Simulation summary

Calculations on Ti₄Fe₃Co (space group Im3̄m, No. 229) with r²SCAN (remark: doubtful) yield a density of states within about 0.4 eV of the Fermi level of 0.508 states/eV per atom, a spin polarisation near the Fermi level of 33.53 % and a largest spin moment on one atom of 1.223 μB.

With GGA-PBE, we obtain for a neutral Si vacancy (site 4 of 4) in TaSiC2 (space group P3m1) (48-atom cell) a density of states within about 0.4 eV of the Fermi level of 0.323 states/eV per atom.

With GFN1-xTB (tight binding), we obtain for Si₅C₂Ge₃ (space group Cm, No. 8) a density of states within about 0.4 eV of the Fermi level of 0.093 states/eV per atom.

Calculations on substitutional W on the Ta site (site 3 of 4) in Ta₇TiC₈ (space group Pmmm, No. 47) (doped with 7.14% tungsten) with GGA-PBE yield a density of states within about 0.4 eV of the Fermi level of 0.323 states/eV per atom.

With rev-vdW-DF2, we obtain for Bi substituting for S in Cd3S2Se (space group P-3m1) (25% Bi) a density of states within about 0.4 eV of the Fermi level of 0.149 states/eV per atom.

With r2SCAN+rVV10, we obtain for neutral antisite Co on the Al sublattice (next to 6 Co and 2 Ni) in Co₂NiAl₃ (space group P3̄m1, No. 164) (supercell of 36 atoms) a density of states within about 0.4 eV of the Fermi level of 0.348 states/eV per atom, a spin polarisation near the Fermi level of 10.01 % and a largest spin moment on one atom of 2.134 μB.

Calculations on Cs₂BaHfS₄ (space group P3̄m1, No. 164) with GGA-PBE yield a density of states within about 0.4 eV of the Fermi level of 0.769 states/eV per atom.

Calculations on a neutral Ge self-interstitial in BeGeAsP (space group Pm, No. 6) (supercell of 32 atoms) with GGA-PBEsol yield a density of states within about 0.4 eV of the Fermi level of 0.171 states/eV per atom.

With GGA-PBE, we obtain for Al substituting for Si (next to 3 Si and 1 Sn) in Si3Ge2Sn (space group P3m1) (1 in 12) a density of states within about 0.4 eV of the Fermi level of 0.106 states/eV per atom.

Calculations on In₂GaP₂Bi (space group P3m1, No. 156) (at a (0001) biaxial strain of -1%, indices referred to the ordered structure's axes) with rSCAN yield a density of states within about 0.4 eV of the Fermi level of 0.036 states/eV per atom.

With r²SCAN, we obtain for Nb₂O₃Se (space group P3m1, No. 156) (at a (0001) biaxial strain of -3%, indices referred to the ordered structure's axes) (remark: doubtful) a density of states within about 0.4 eV of the Fermi level of 0.759 states/eV per atom.

Calculations on substitutional Hf on the Zr site in ZrTi₂N₃ (space group I4/mmm, No. 139) (substitution level 1/5) with SCAN yield a density of states within about 0.4 eV of the Fermi level of 0.384 states/eV per atom.

With GGA-PBEsol, we obtain for substitutional As on the C site in Ti₃C₂F (space group P4̄m2, No. 115) (substitution level 1/8) a density of states within about 0.4 eV of the Fermi level of 0.673 states/eV per atom.

With revPBE, we obtain for substitutional Sb on the Ta site in a sheet of tantalum diselenide (TaSe₂) (doped with 14.3% antimony) a density of states within about 0.4 eV of the Fermi level of 0.434 states/eV per atom.

Calculations on a neutral W vacancy in Ta2WMoN4 (space group P-6m2) (32-atom cell) with GGA-PBE yield a density of states within about 0.4 eV of the Fermi level of 0.369 states/eV per atom.

With r²SCAN, we obtain for MoVS₂Te₂ (space group P6̄m2, No. 187) a density of states within about 0.4 eV of the Fermi level of 0.358 states/eV per atom, a spin polarisation near the Fermi level of -40.44 % and a largest spin moment on one atom of 0.908 μB.

With GGA-PBEsol, we obtain for a neutral N self-interstitial in Zr₂CN (space group Pmmm, No. 47) (32-atom supercell under +3% (100) biaxial strain ({110} of the parent cubic lattice)) a density of states within about 0.4 eV of the Fermi level of 0.269 states/eV per atom.

Calculations on a neutral N vacancy (next to 3 Ta and 3 W) in TaWMoN₃ (space group P3m1, No. 156) (supercell of 24 atoms) with GGA-PBE yield a density of states within about 0.4 eV of the Fermi level of 0.441 states/eV per atom.

Calculations on P substituting for As (site 2 of 2) in Sn4As3 (space group R-3m) (16.7% P) with SCAN yield a density of states within about 0.4 eV of the Fermi level of 0.299 states/eV per atom.

With GGA-PBE, we obtain for B1 lanthanum antimonide a density of states within about 0.4 eV of the Fermi level of 0.171 states/eV per atom.

With r²SCAN, we obtain for a neutral Ga self-interstitial in Ga₂AsBi (space group R3m, No. 160) (supercell of 28 atoms) a density of states within about 0.4 eV of the Fermi level of 0.125 states/eV per atom.

With GGA-PBE, we obtain for NiAs-type chromium monotelluride (112̄0) (space group P6₃/mmc, No. 194) (film thickness 6.2 Å) a density of states within about 0.4 eV of the Fermi level of 0.495 states/eV per atom, a spin polarisation near the Fermi level of 62.72 % and a largest spin moment on one atom of 3.488 μB.

With LAK, we obtain for Sc substituting for Hf in AlB2-type HfB2 (space group P6/mmm) (1 in 8) a density of states within about 0.4 eV of the Fermi level of 0.089 states/eV per atom.

With GGA-PBE, we obtain for substitutional Co in elemental silver (Ag) (substitution level 1/27) (remark: doubtful) a density of states within about 0.4 eV of the Fermi level of 0.367 states/eV per atom.

Calculations on δ-molybdenum mononitride (space group P6₃mc, No. 186) with GGA-PBE yield a density of states within about 0.4 eV of the Fermi level of 0.400 states/eV per atom.

With r²SCAN, we obtain for face-centered cubic cobalt a density of states within about 0.4 eV of the Fermi level of 0.741 states/eV per atom, a spin polarisation near the Fermi level of -66.15 % and a largest spin moment on one atom of 1.875 μB. Experimentally, Co (cubic close-packed (fcc), nanocrystalline, Fm-3m) has an ordered moment of 1.8 μB (film, 21.6 nm, for Co, 300 K, SQUID magnetometry).

Calculations on substitutional Ag on the Ru site in TiRu₂Al (space group P4/mmm, No. 123) (doped with 25% silver) with r²SCAN yield a density of states within about 0.4 eV of the Fermi level of 0.342 states/eV per atom.

Calculations on Li substituting for Zn in C15 MgZn2 (space group Fd-3m) (1 in 16) with GGA-PBE (remark: doubtful: the k-mesh, or the interpolation on it, may be too coarse) yield a density of states within about 0.4 eV of the Fermi level of 0.288 states/eV per atom.

Calculations on substitutional Bi on the Ge site (next to 2 Ge and 6 Pt) in Pt₈Ge₃Si₅ (space group Pm, No. 6) (substitution level 1/6) with optB88-vdW yield a density of states within about 0.4 eV of the Fermi level of 0.303 states/eV per atom.

With r²SCAN, we obtain for In₂Al₄Ga₂As₅N₃ (space group Pm, No. 6) a density of states within about 0.4 eV of the Fermi level of 0.055 states/eV per atom and an energy of mixing from In2Ga6As5N3 and In2Al6As5N3 in the Pm structure of 31.49 meV/atom.

Calculations on Hf₂SSe₂Te (space group P3m1, No. 156) (at a (0001) biaxial strain of +1.2%, indices referred to the ordered structure's axes) with GGA-PBEsol yield a density of states within about 0.4 eV of the Fermi level of 0.171 states/eV per atom.

With PW91, we obtain for Ag₃Au₅Zn₈ (space group Pm3̄m, No. 221) (remark: doubtful) a density of states within about 0.4 eV of the Fermi level of 0.234 states/eV per atom.